DFT results

Calculations on the (100) surface of orthorhombic PtNiGeSi [#31] (5.3 Å thin film) with GGA-PBEsol yield a surface energy of 1.6 J/m2.
Calculations on the (11-20) surface of rhombohedral ScAlCTe [#160] (15.2 Å thin film) with GGA-PBEsol yield a mean distance to the nearest neighbour of 2.135 Å, a distance between the film's outermost nuclei of 14.65 Å and a shortest distance between two atoms of 1.851 Å.
With WC, we obtain for the (11-20) surface of trigonal In<sub>3</sub>NPSb [#156] (6.1 Å thin film) an electron affinity of 4.4 eV.
Calculations on tetragonal CsLiBrCl [#129] with PET-OMat-S (machine-learned potential) yield an elastic constant C44 of 5.01 GPa, a highest zone-centre vibration of the computed cell of 374.4 cm⁻¹, an energy of mixing from CsLiBr2 and CsLiCl2 in the P4/nmm structure of 10.18 meV/atom and a Poisson's ratio (Hill average) of 0.322.
With GGA-PBEsol, we obtain for the (11-20) surface of BAlAsSb [P3m1] (3.8 Å film) a surface energy of 0.2 J/m2.
Calculations on a Sb atom occupying a Zn lattice site in rhombohedral Mg<sub>4</sub>ZnO<sub>5</sub> [#166] (sublattice concentration 1/4) with GGA-PBEsol (remark: doubtful: two programs disagree under PBEsol) yield a substitution energy of 4.6 eV.
With PW91, we obtain for monoclinic Cu<sub>2</sub>GaAlO<sub>4</sub> [#12] (+2.4% biaxial strain in the (10-10) plane) a computed widest gap near the Fermi level of 1.150 eV and a computed gap between filled and empty levels of 1.150 eV. Experiment gives unstrained CuAl0.5Ga0.5O2 (alloy, R-3m) a band gap of 2.84 eV (optical absorption).
Calculations on the (010) surface of CsRbSiBrI5 [Imm2] (15.9 Å film) with LDA yield an ionization energy of 5.8 eV.
Calculations on monoclinic Ga<sub>4</sub>TeSe<sub>3</sub> [#10] with PBE+D3(BJ) yield an energy of formation of -0.5 eV/atom.
With GGA-PBEsol, we obtain for the (11-20) surface of hexagonal HfMoN<sub>2</sub> [#187] (7.3 Å thin film) a work function of 3.3 eV.
Calculations on a neutral Ge vacancy (site 5 of 7) in Ge7Si5 [P3m1] (48-atom cell, Si-rich) with MS2 (remark: doubtful: it includes the strain energy of another functional's geometry) yield a defect formation energy of 2.7 eV.
Calculations on the (010) surface of MnP-type palladium monogermanide (3.6 Å thin film) with GGA-PBE yield a surface energy of 0.9 J/m2.